Computed values

Y6MoO12 in #148, Hf_{Y}, 1 in 12 by PBEsol (remark: doubtful) -> theoretical widest DOS gap near the Fermi level EF 2.200 eV
Zn4SSe3 in #115, Cd_{Zn} (next to 4 Se), 1 in 16 by r2SCAN+rVV10 -> theoretical widest DOS gap near the Fermi level EF 1.914 eV, theoretical occupied-unoccupied gap 1.914 eV
BaMg2Sb2 in #15 by HSE06 -> theoretical widest DOS gap near the Fermi level EF 1.732 eV, theoretical occupied-unoccupied gap 1.732 eV
SnSb2Te4 in #166, Hf_{Sb}, 1 in 8 by HSE06 -> theoretical widest DOS gap near the Fermi level EF 0.770 eV, theoretical occupied-unoccupied gap 0.000 eV
TeO2 (tellurium dioxide) in #46, S_{O} (site 2 of 3), 1 in 32 by HISS -> theoretical widest DOS gap near the Fermi level EF 3.841 eV, theoretical occupied-unoccupied gap 3.841 eV [lab value: undoped TeO2 (amorphous): optical gap 3.44 eV]
KFeFCl2 in #123, O_{F}, 1 in 6 by PBE0 (remark: doubtful) -> theoretical widest DOS gap near the Fermi level EF 2.156 eV
Zn2TiO4 (zinc orthotitanate) in #95, Si_{Zn} (6-fold site), 1 in 8 by PBEsol -> theoretical widest DOS gap near the Fermi level EF 2.172 eV, theoretical occupied-unoccupied gap 0.000 eV [lab value: undoped Zn2TiO4 (cubic inverse spinel, Fd-3m): optical gap 3.56 eV (direct Tauc plot, phase assigned within multiphase powder, diffuse reflectance Tauc plot)]
rutile SnO2 in P42/mnm, Se substituting for O, 3.12% Se by DD-RSH-CAM+SOC -> theoretical widest DOS gap near the Fermi level EF 2.728 eV, theoretical occupied-unoccupied gap 2.728 eV [lab value: undoped SnO2 (P42/mnm): band gap 3.3 eV (powder, diffuse-reflectance absorption edge)]
RbAlC2O6 in #148, neutral V_{Al}, 40-atom cell by r²SCAN -> theoretical widest DOS gap near the Fermi level EF 4.945 eV, theoretical occupied-unoccupied gap 0.000 eV
24R-SiC in R3m, Se substituting for C (site 7 of 8), 3.12% Se by HSEsol -> theoretical widest DOS gap near the Fermi level EF 0.666 eV, theoretical occupied-unoccupied gap 0.666 eV [lab value: undoped SiC (24R, R3m): band gap 2.73 eV (indirect, exciton energy gap (exciton binding energy not added), low temperature, optical absorption and luminescence)]
α-CaB2H8 in #70 by HSE06 -> theoretical widest DOS gap near the Fermi level EF 6.276 eV, theoretical occupied-unoccupied gap 6.276 eV
hexagonal YGaO3 in #185, Sr_{Y} (site 1 of 2), 1 in 6 by r²SCAN -> theoretical widest DOS gap near the Fermi level EF 3.172 eV, theoretical occupied-unoccupied gap 0.000 eV
CsSrBiBr6 in #149 by HSE06 -> theoretical widest DOS gap near the Fermi level EF 4.509 eV, theoretical occupied-unoccupied gap 4.509 eV
MnB2TiO6 in #148, neutral V_{Ti}, 40-atom cell by r²SCAN -> theoretical widest DOS gap near the Fermi level EF 0.903 eV, theoretical occupied-unoccupied gap 0.000 eV
SnGe2STe2 in P3m1, neutral Te-on-S antisite, 24-atom cell by HSE06 -> theoretical widest DOS gap near the Fermi level EF 0.714 eV, theoretical occupied-unoccupied gap 0.714 eV
K3B6O10Cl (KBOC) in #160, Cs_{K}, 1 in 9 by HSE06 -> theoretical widest DOS gap near the Fermi level EF 6.873 eV, theoretical occupied-unoccupied gap 6.873 eV
KGeO6I in #149, neutral O_{i}, 27-atom cell by HSE06 -> theoretical widest DOS gap near the Fermi level EF 3.592 eV, theoretical occupied-unoccupied gap 3.592 eV
double perovskite Sr2AlTaO6 in Fm-3m, S substituting for O, 8.33% S by HSE06 -> theoretical widest DOS gap near the Fermi level EF 4.103 eV, theoretical occupied-unoccupied gap 4.103 eV
NaGaBr4 (sodium tetrabromogallate) in #62 by B3LYP -> theoretical widest DOS gap near the Fermi level EF 5.129 eV, theoretical occupied-unoccupied gap 5.129 eV
ZrRuI6 in #157 by rVV10 -> theoretical widest DOS gap near the Fermi level EF 1.000 eV, theoretical occupied-unoccupied gap 1.000 eV
Zr2TiGeO8 in #65, P_{O} (next to 1 Ge and 2 Zr), 1 in 32 by r2SCAN+D3(BJ) (remark: doubtful) -> theoretical widest DOS gap near the Fermi level EF 0.922 eV
Zn4P6N12S in #217 by LAK -> theoretical widest DOS gap near the Fermi level EF 5.031 eV, theoretical occupied-unoccupied gap 5.031 eV
cinnabar (mercury sulfide) in #154, Pb_{Hg}, 1 in 12 by HSE06 -> theoretical widest DOS gap near the Fermi level EF 1.789 eV, theoretical occupied-unoccupied gap 1.789 eV [lab value: undoped HgS (P3221): band gap 2.27 eV (roughly, an optical gap, at an unstated temperature)]
GaAl3As4 in R3m by BLYP -> theoretical widest DOS gap near the Fermi level EF 1.175 eV, theoretical occupied-unoccupied gap 1.175 eV [lab value: Ga0.25Al0.75As (alloy, F-43m): band gap 2.0 eV (300 K, indirect, Schottky barrier photoresponse)]
chalcopyrite silver aluminum sulfide, Sc_{Al}, 10% Sc by HSE06 -> theoretical widest DOS gap near the Fermi level EF 3.166 eV, theoretical occupied-unoccupied gap 3.166 eV [lab value: undoped AgAlS2 (chalcopyrite, I-42d): band gap 3.13 eV]
HgSe (mercury selenide), two-dimensional crystal by HSE03 -> theoretical widest DOS gap near the Fermi level EF 1.618 eV, theoretical occupied-unoccupied gap 1.618 eV
Ga2MnWO8 in #65 by r²SCAN -> theoretical widest DOS gap near the Fermi level EF 0.986 eV, theoretical occupied-unoccupied gap 0.986 eV
CsPbBr3 (cesium lead bromide) in #63, Se_{Br} (4-fold site), 1 in 18 by HSE06 -> theoretical widest DOS gap near the Fermi level EF 2.520 eV, theoretical occupied-unoccupied gap 0.000 eV
SiO2 (silica) in #72 by PBEsol+D3(BJ) -> theoretical widest DOS gap near the Fermi level EF 5.839 eV, theoretical occupied-unoccupied gap 5.839 eV [lab value: SiO2 (phase not stated): band gap 9.0 eV (indirect)]
SeO2 in P212121 by DD-r2SCANH -> theoretical widest DOS gap near the Fermi level EF 5.931 eV, theoretical occupied-unoccupied gap 5.931 eV
YPb2SbO6 in #12, Sc_{Y}, 1 in 4 by GW (G0W0@HSE06) -> theoretical widest DOS gap near the Fermi level EF 3.603 eV, theoretical occupied-unoccupied gap 3.603 eV
Cd7HgSe8 in P3m1 by r²SCAN -> theoretical widest DOS gap near the Fermi level EF 0.649 eV, theoretical occupied-unoccupied gap 0.649 eV